DFT results

crystal; symmetry; functional; remark; formation energy from the elements [eV atom⁻¹]; expt.
K3Cr2F9; P63/mmc; PBE+U; -; -3.09; -
BaEuSnS4; P21/c; PBE+U; -; -1.69; -
stannite-type copper zinc tin sulphide; -; optB88-vdW; doubtful: it includes the strain energy of another functional's geometry; -0.57; Cu2ZnSnS4 (I-4): formation enthalpy -467.6 kJ/mol
Cd3HgS2Se2; Pmm2; DFT-PBEsol; -; -0.50; -
RbCuVN2; P-4m2; RPBE; doubtful: it includes the strain energy of another functional's geometry; -0.11; -
GaAlN2; R3m; DFT-PBEsol; -; -0.30; -
CTe3O; Cm; MACE-MPA-0 (machine-learned potential); doubtful: it includes the strain energy of another functional's geometry; 0.36; -
Ca2ZnGe3H2; Pm; DFT-PBE; -; -0.35; -
Mo2SeTe3; P3m1; DFT-r2SCAN; doubtful: it includes the strain energy of another functional's geometry; -0.39; -
rock-salt lead monoselenide; -; DFT (LDA); -; -0.52; formation enthalpy -0.5182 eV/atom (clausthalite, 298.15 K)
Rh2ZnGe3; Fmm2; PET-MAD-S 1.6 (machine-learned potential); -; -0.26; -
Pb5S4Te; I4/m; DFT (LDA); -; -0.53; -
LiMnS2; C2/m; DFT (LDA); "not the ground state; doubtful: it includes the strain energy of another functional's geometry"; -1.04; -
TaMo; Cmmm; DFT-PBE; -; -0.09; -
Er5Ni2In; I4/mcm; DFT-PBE; -; -0.38; -
La2YAlO6; P4/mmm; LAK; doubtful: it includes the strain energy of another functional's geometry; -3.43; -
Au2O2Se; I4/mmm; MACE-MPA-0 (machine-learned potential); -; 0.34; -
Y6ScInN8; C2/m; DFT-PBEsol; -; -1.64; -
Cs2RbLaCl6; Fm-3m; revPBE; doubtful: it includes the strain energy of another functional's geometry; -2.16; -
AsGaSe2Te; R3m; r2SCAN+D3(BJ)-ATM; -; -0.28; -
RbInH4; I-4m2; DFT-PBEsol; -; -0.04; -
RhZr; Pm-3m; MACE-MPA-0 (machine-learned potential); -; -0.76; -
TiMoN2; Pmm2; PET-MAD-S 1.6 (machine-learned potential); -; -1.26; -
NbOsO4; Cmmm; BLYP; doubtful: it includes the strain energy of another functional's geometry; -1.90; -